Calculations on the lanthanum bismuth manganese oxide LaBi<sub>3</sub>Mn<sub>8</sub>O<sub>20</sub> (space group No. 6) with r²SCAN+U yield a total magnetic moment per atom of 0.00 μB/atom.

With r2SCAN, we obtain for the strontium silver antimonide SrAg<sub>6</sub>Sb<sub>2</sub> (space group No. 123) (remark: metallic, and in good metals electrons carry most of the heat) a Pugh ratio (K/G) of 4.55, a longitudinal sound velocity of 3.08 km s⁻¹, a sound velocity v<sub>T</sub> (shear mode) of 1.27 km s⁻¹, a Debye velocity of 1.44 km s⁻¹, a Θ<sub>D</sub> of 152 K and an amorphous limit of the lattice thermal conductivity of 0.39 W/m·K.

With r2SCAN, we obtain for HfTaNi<sub>4</sub> intermetallic (space group No. 74) a mean Bader atomic volume of hafnium of 12.6 Å3, a mean Bader atomic volume of tantalum of 13.3 Å3 and a mean Bader atomic volume of nickel of 13.6 Å3.

With r²SCAN+rVV10 shifted to the HSE06 gap, we obtain for the strontium plutonium chloride Sr<sub>2</sub>PuCl<sub>8</sub> (space group No. 12) a long-wavelength limit of the optical refractive index n<sub>∞</sub> of 1.79, a high-frequency dielectric constant ε<sub>∞</sub> of 3.21, a real refractive index (589 nm) of 1.85, a long-wavelength Δn of 0.105, a refractive-index anisotropy at 589 nm of 0.138 and an optical absorption edge at 1 μm⁻¹ (direct transitions only) of 2.87 eV.

Calculations on SrZrTiIr2 (space group I-4m2) with r2SCAN yield a shortest Ti–Ir distance of 2.64 angstrom, a shortest Zr–Ir distance of 2.64 angstrom and a shortest Sr–Ir distance of 3.40 angstrom.

Calculations on Sn<sub>2</sub>B<sub>2</sub>O<sub>5</sub> (space group No. 1) with r2SCAN yield an elastic stiffness constant C<sub>45</sub> of -8.7 GPa, an elastic stiffness constant C<sub>46</sub> of 14.2 GPa and an elastic stiffness constant C<sub>56</sub> of 2.6 GPa.

Calculations on Hf<sub>5</sub>Ge<sub>3</sub>N (space group No. 193) with r2SCAN yield a shortest Hf–N distance of 2.31 angstrom and a shortest Hf–Ge distance of 2.77 angstrom.

With r2SCAN, we obtain for Ir-193 Mossbauer data on cubic Laves phase ScIr<sub>2</sub> an Ir Mössbauer shift δ (w.r.t. Ir metal) of 1.13 mm/s.

Calculations on ScWFe<sub>4</sub> intermetallic (space group No. 216) with r²SCAN with spin–orbit coupling yield a scandium orbital moment m<sub>orb</sub> for S ∥ a of -0.015 μB, a tungsten orbital moment m<sub>orb</sub> for S ∥ a of 0.091 μB and an iron orbital moment m<sub>orb</sub> for S ∥ a of 0.057 μB.

Calculations on Ca2LaScS4 (space group P2/m) with r2SCAN yield a shortest Sc–S distance of 2.73 angstrom, a shortest Ca–S distance of 2.76 angstrom and a shortest La–S distance of 2.86 angstrom.

With r²SCAN with spin–orbit coupling, we obtain for perovskite ThTaN<sub>3</sub> a spin-orbit splitting energy Δ<sub>0</sub> of the valence band of 0.45 eV, a magnitude of the valence-band spin splitting of 0.00 meV, a k-linear spin-splitting coefficient of the valence band of 0.00 eV Å, a conduction-band spin-orbit splitting Δ<sub>SO</sub> of 0.38 eV and an energy separation of the spin-split conduction bands of 0.00 meV.

With r2SCAN, we obtain for La5Gd3O12 (space group P1) a distance to the convex hull of 14 meV/atom, a cohesion energy of 6.97 eV atom⁻¹ and a D<sub>calc</sub> of 6.49 g/cm^3.

Calculations on HgSe<sub>2</sub>·2NH<sub>3</sub> (space group No. 2) with r²SCAN+rVV10 yield a Hg 5d electron count per atom (filled states) of 9.9, a mercury 5d band centre (filled states only, valence band top at zero) of -6.82 eV, a N 2p electron count per atom (filled states) of 4.4, a nitrogen 2p band centre (filled states only, valence band top at zero) of -5.87 eV, a H 1s electron count per atom (filled states) of 0.5 and a hydrogen 1s band centre (filled states only, valence band top at zero) of -7.64 eV.

With r2SCAN, we obtain for ordered Hf<sub>0.5</sub>Zr<sub>1.5</sub>Cu (space group No. 99) a Hf 5d electron count per atom (filled states) of 3.1, an occupied Hf 5d band center relative to the Fermi level of -1.89 eV, a Zr 4d electron count per atom (filled states) of 3.2, an occupied Zr 4d band center relative to the Fermi level of -1.70 eV, a Cu 3d electron count per atom (filled states) of 9.7 and an occupied Cu 3d band center relative to the Fermi level of -3.51 eV.

With r²SCAN+rVV10, we obtain for the calcium lanthanum phosphide CaLa<sub>3</sub>P<sub>4</sub> (space group No. 221) an unscreened Drude plasma energy of 2.89 eV, a lowest plasmon energy of 10.54 eV, a solar absorptance α<sub>s</sub> (opaque) of 68 %, a visible transmittance T<sub>vis</sub> at a film thickness of 10 nm of 59 % and an avg. Im ε<sub>inter</sub> for λ from 800 to 2500 nm of 6.7.

Calculations on Ag<sub>8</sub>In<sub>2</sub>Al intermetallic (space group No. 12) with r2SCAN yield a mean net atomic charge of Ag from Bader analysis of -0.25 e, a mean net atomic charge of In from Bader analysis of 0.42 e and a mean net atomic charge of Al from Bader analysis of 1.13 e.

With HSE06, we obtain for Cs4LiMn3Br12 (space group Im-3m) a size of the largest magnetic moment inside any manganese atomic sphere of 4.41 μB.

Calculations on Sc4AgZn3 (space group P4/mmm) with r2SCAN yield a mean net atomic charge of Sc from Bader analysis of 1.47 e, a mean net atomic charge of Ag from Bader analysis of -1.54 e and a mean net atomic charge of Zn from Bader analysis of -1.45 e.

With r2SCAN, we obtain for ThAuSi (space group P-6m2) a V/N of 22.3 A^3/atom. When it is measured, the volume is 21.81 Å³/atom (diffraction).

With r²SCAN+rVV10, we obtain for Cs3Cu2NpCl9 (space group C2/m) a ΔH<sub>f</sub> of -1.90 eV atom⁻¹.

Calculations on the potassium cadmium chloride K<sub>3</sub>CdCl<sub>5</sub> (space group No. 140) with r²SCAN+rVV10 yield a Cd-site V<sub>zz</sub> of -3.94 ×10²¹ V/m² and a η<sub>Q</sub>(Cd) of 0.00.

With r2SCAN, we obtain for KEu(CO<sub>3</sub>)<sub>2</sub> (space group No. 15) a shortest C–O distance of 1.27 angstrom, a shortest Eu–O distance of 2.36 angstrom and a shortest K–O distance of 2.79 angstrom.

With r2SCAN, we obtain for the tantalum selenide Ta<sub>2</sub>Se (space group No. 12) an unscreened Drude plasma energy of 2.75 eV, an unscreened plasma energy (minimum over polarisation directions) of 2.36 eV, a lowest plasmon energy of 22.58 eV, a solar absorptance α<sub>s</sub> (opaque) of 44 %, a visible transmittance T<sub>vis</sub> at a film thickness of 10 nm of 24 % and a width of the hyperbolic frequency range of 0.00 eV.

Calculations on MgTiO<sub>3</sub> (magnesium metatitanate) (space group No. 2) with r2SCAN yield an elastic stiffness constant C<sub>11</sub> of 201 GPa, an elastic stiffness constant C<sub>12</sub> of 56.0 GPa, an elastic stiffness constant C<sub>13</sub> of 60.1 GPa, an elastic stiffness constant C<sub>22</sub> of 140 GPa, an elastic stiffness constant C<sub>23</sub> of 43.8 GPa and an elastic stiffness constant C<sub>33</sub> of 93.1 GPa.

Calculations on VS<sub>2</sub>I<sub>2</sub> (space group No. 2) with r²SCAN+rVV10 shifted to the HSE06 gap yield a long-wavelength limit of the optical refractive index n<sub>∞</sub> of 2.64, a high-frequency dielectric constant ε<sub>∞</sub> of 6.98, a real refractive index (589 nm) of 3.07, a long-wavelength Δn of 0.359, a refractive-index anisotropy at 589 nm of 0.729 and an optical absorption edge at 1 μm⁻¹ (direct transitions only) of 2.21 eV.

Calculations on CaZrSe3 (space group P63/mmc) with r²SCAN+rVV10 yield a position of the reflectivity dip of 460 nm and a reflectivity at the dip wavelength of 30 %.

With r²SCAN shifted to the HSE06 gap, we obtain for the sodium lithium phosphide Na<sub>2</sub>LiP (space group No. 194) a calculated E<sub>onset</sub> − E<sub>g</sub> of 0.07 eV, an optical absorption edge at 10 μm⁻¹ (direct transitions only) of 2.67 eV, an α<sub>direct</sub> at λ = 589 nm of 2.6 per μm and an ideal PCE at 0.5 μm absorber thickness (direct transitions only) of 27.5 %.

With r²SCAN+U, we obtain for Sr8Co8O23 (space group Fmm2) a mean net atomic charge of Sr from Bader analysis of 1.63 e, a mean net atomic charge of Co from Bader analysis of 1.73 e and a mean net atomic charge of O from Bader analysis of -1.17 e.

With r2SCAN, we obtain for the actinium scandium gallium oxide AcScGa<sub>2</sub>O<sub>6</sub> (space group No. 148) a V/N of 14.0 A^3/atom.

With r²SCAN+U, we obtain for NiGa2VO6 (space group C2/c) a maximum sphere-projected spin moment of 1.69 μB.

With r2SCAN, we obtain for WPd6Al (space group P4/mmm) a d<sub>NN</sub>(Pd–Pd) of 2.73 angstrom, a shortest W–Pd distance of 2.73 angstrom and a shortest Pd–Al distance of 2.74 angstrom.

With r2SCAN, we obtain for LaNi<sub>2</sub>Ga<sub>2</sub> intermetallic (space group No. 139) a reflectivity (450 nm) of 48 %, a reflectivity (550 nm) of 44 %, a reflectivity (633 nm) of 51 % and a reflectivity (650 nm) of 53 %.